## LiCaOsH$_6$ (I$\bar{4}$m2)
r²SCAN results
remark: the magnetic order is undecided
magnetic moment per atom: 0.00 μB per atom

## BiSbO$_3$ (F$\bar{4}$3m)
r2SCAN+rVV10 results
heat of formation: -1.36 eV/atom

## CaI$_2$·H$_2$O (Imm2)
r2SCAN+rVV10 results
atomic volume: 21.5 Å³/atom

## double perovskite La$_2$MgGeO$_6$
r²SCAN results
conduction-band density of states effective mass: 3.10 m_e
m*$_e$ along the lightest axis: 1.91 m_e
effective electron mass m$_n$* in the direction of largest mass: 2.07 m_e
energy separation to the next conduction band at the CBM: 0.00 eV
density of states effective mass of holes m$_{dh}$: 10.48 m_e
m$_h$* along the lightest direction: 1.27 m_e

## Sc$_2$(SO$_4$)$_3$ (R$\bar{3}$c)
r2SCAN+rVV10 results
atomic volume: 14.5 Å³/atom
experimental value: volume = 14.46 Å³/atom (diffraction)

## LiSn$_2$Se$_3$ (Cmcm)
r2SCAN+rVV10 results
density: 5.59 g/cc
E$_{compound}$ − E$_{competing}$ phases: 27 meV/atom
energy of cohesion: 3.46 eV/atom
density of states at the Fermi energy: 0.31 per eV per atom

## TaNbS (P4/nmm)
vdW-DF-cx results
heat of formation: -0.74 eV/atom

## K$_2$CaMgF$_6$ (Fm$\bar{3}$m)
r²SCAN results
calculated direct band gap: 7.70 eV

## CsRbPtP$_2$ (Cmcm)
HSE results
calculated energy gap: 1.41 eV

## Tl$_2$Te$_3$ (Cmcm)
r²SCAN results
magnetic moment per atom: 0.00 μB per atom

## LaNi$_4$Ga (P$\bar{6}$m2)
r2SCAN, for its lowest face results
surface energy γ: 1.60 J m-2
electron work function: 3.78 eV

## CaPb$_2$TeO$_6$ (R$\bar{3}$)
r2SCAN+rVV10 results
heat of formation: -1.79 eV/atom

## AgGaSiTe$_4$ (I$\bar{4}$)
an optimally tuned hybrid (PBE-based, with a spin-orbit correction) results
min. direct gap minus E$_g$ (optimally tuned hybrid DFT): 0.26 eV

## NdRu2Ir2B4 (P42)
r2SCAN+rVV10 results
heat of formation: -0.59 eV/atom

## LiVO$_2$ (I4$_1$/amd)
r2SCAN+U results
atomic volume: 8.8 Å³/atom

## Sr$_2$(S$_2$O$_7$)(SO$_4$) (P1)
HSE results
calculated direct band gap: 7.89 eV